First-principles data

Formula & Space group & System & Method & Remark & Result & measured \\
\hline
CdZn₂S₃ & Cm, no. 8 & - & DD-RSH-CAM & - & theoretical largest eigenvalue gap in the neighborhood of the Fermi level 3.444 eV; theoretical energy separation between the highest filled and lowest empty states 3.444 eV & - \\
Hf₃TiO₈ & Pm, no. 6 & point defect Zr_Hf (site 3 of 3), 1 of 12 replaced & r2SCAN meta-GGA & - & theoretical largest eigenvalue gap in the neighborhood of the Fermi level 2.679 eV; theoretical energy separation between the highest filled and lowest empty states 2.679 eV & - \\
BeCu₂I₄ & I4̄2m, no. 121 & - & HSE06 hybrid DFT & - & theoretical largest eigenvalue gap in the neighborhood of the Fermi level 3.728 eV; theoretical energy separation between the highest filled and lowest empty states 3.728 eV & - \\
monoclinic ZnWO₄ & - & point defect Sb_Zn, 1 of 4 replaced & r2SCAN+D3(BJ)-ATM & - & theoretical largest eigenvalue gap in the neighborhood of the Fermi level 1.270 eV; theoretical energy separation between the highest filled and lowest empty states 0.069 eV & - \\
SnGe₂Si₂ & P1̄, no. 2 & point defect Pb_Sn, 1 of 6 replaced & revPBE0 & doubtful & theoretical largest eigenvalue gap in the neighborhood of the Fermi level 1.349 eV; theoretical energy separation between the highest filled and lowest empty states 1.349 eV & - \\
Cs₂AuMnBr₆ & I4/mmm, no. 139 & point defect Au_Cs⁰, 30-atom supercell & PBE0 & doubtful & theoretical largest eigenvalue gap in the neighborhood of the Fermi level 1.309 eV & - \\
Li₂AlBS₄ & I4̄, no. 82 & point defect Si_B, 1 of 8 replaced & HSE06 hybrid DFT & - & theoretical largest eigenvalue gap in the neighborhood of the Fermi level 3.509 eV; theoretical energy separation between the highest filled and lowest empty states 0.435 eV; maximum site-projected spin moment 0.231 Bohr magnetons & - \\
α-P₃N₅ & C2/c, no. 15 & - & rSCAN & - & theoretical largest eigenvalue gap in the neighborhood of the Fermi level 4.142 eV; theoretical energy separation between the highest filled and lowest empty states 4.142 eV & P3N5 (amorphous): optical gap 5.1 eV (film, approximate value) \\
α-CuGaO₂ & - & point defect S_O, x_S = 12.5% & DFT (PBEsol) & - & theoretical largest eigenvalue gap in the neighborhood of the Fermi level 0.913 eV; theoretical energy separation between the highest filled and lowest empty states 0.913 eV & undoped CuGaO2 (R-3m): band gap 2.55 eV (powder, optical absorption) \\
ScOI & - & point defect Br_I (2-fold site) in a sheet, x_Br = 25% & optB88-vdW & - & theoretical largest eigenvalue gap in the neighborhood of the Fermi level 1.880 eV; theoretical energy separation between the highest filled and lowest empty states 1.880 eV & - \\
chalcopyrite CuBS$_2$ & - & substitutional zinc on the boron site, substitution level 1/10 & HSE06 hybrid DFT & - & theoretical largest eigenvalue gap in the neighborhood of the Fermi level 2.805 eV; theoretical energy separation between the highest filled and lowest empty states 0.000 eV & CuBS2 (I-42d): optical gap 3.61 eV (at an unstated temperature, by diffuse reflectance, on a powder) \\
RaPdO3 & P63mc & neutral O vacancy, 30-atom cell & TASK & doubtful & theoretical largest eigenvalue gap in the neighborhood of the Fermi level 0.899 eV & - \\
ZnGa2S4 & P-42m & As substituting for S, 1 in 16 & DFT (PBEsol) & doubtful & theoretical largest eigenvalue gap in the neighborhood of the Fermi level 0.928 eV & - \\
In3Al3PAs5 & P1 & N substituting for P, 1 in 4 & HSE06 hybrid DFT & - & theoretical largest eigenvalue gap in the neighborhood of the Fermi level 1.012 eV; theoretical energy separation between the highest filled and lowest empty states 1.012 eV & - \\
CsY₂F₇ & Cmmm, no. 65 & point defect Vac_F⁰ (site 1 of 3), 40-atom supercell & r2SCANh & - & theoretical largest eigenvalue gap in the neighborhood of the Fermi level 6.028 eV; theoretical energy separation between the highest filled and lowest empty states 1.653 eV; net spin magnetic moment per cell 1 Bohr magnetons; maximum site-projected spin moment 0.055 Bohr magnetons & - \\
CdZn₂SSe₂ & I4̄m2, no. 119 & - & r2SCAN50 & - & theoretical largest eigenvalue gap in the neighborhood of the Fermi level 4.651 eV; theoretical energy separation between the highest filled and lowest empty states 4.651 eV & - \\
HfSn3O8 & Immm & neutral O vacancy (site 2 of 3), 24-atom cell & DD-r2SCANH & - & theoretical largest eigenvalue gap in the neighborhood of the Fermi level 3.101 eV; theoretical energy separation between the highest filled and lowest empty states 3.101 eV & - \\
CoPO4 & Pnma & - & AM05+U & not the ground state & theoretical largest eigenvalue gap in the neighborhood of the Fermi level 1.414 eV; theoretical energy separation between the highest filled and lowest empty states 1.414 eV & - \\
In₂GaSe₂S & P3m1, no. 156 & - & HSE06+D3(BJ) & - & theoretical largest eigenvalue gap in the neighborhood of the Fermi level 1.362 eV; theoretical energy separation between the highest filled and lowest empty states 1.362 eV & - \\
KYIn2Br6 & R3 & - & DD-PBE0 & - & theoretical largest eigenvalue gap in the neighborhood of the Fermi level 4.603 eV; theoretical energy separation between the highest filled and lowest empty states 4.603 eV & - \\
FeSi-type RuSi & P213 & Os substituting for Ru, 1 in 16 & evGW0@r2SCAN & - & theoretical largest eigenvalue gap in the neighborhood of the Fermi level 0.419 eV; theoretical energy separation between the highest filled and lowest empty states 0.419 eV & undoped RuSi (P213): band gap 0.26 eV (electrical transport) \\
Cs₂HfBrI₅ & I4mm, no. 107 & - & HSE06 hybrid DFT & - & theoretical largest eigenvalue gap in the neighborhood of the Fermi level 3.118 eV; theoretical energy separation between the highest filled and lowest empty states 3.118 eV & - \\
AgCd₂GaS₄ & I4̄2m, no. 121 & point defect Al_Cd, 1 of 8 replaced & BEEF-vdW & - & theoretical largest eigenvalue gap in the neighborhood of the Fermi level 1.166 eV; theoretical energy separation between the highest filled and lowest empty states 0.000 eV & AgCd2GaS4 (orthorhombic): optical gap 2.15 eV (300 K, n-type) \\
Mg₂Cd₃S₄Te & I4̄m2, no. 119 & - & DFT (PBEsol) & - & theoretical largest eigenvalue gap in the neighborhood of the Fermi level 0.854 eV; theoretical energy separation between the highest filled and lowest empty states 0.854 eV & - \\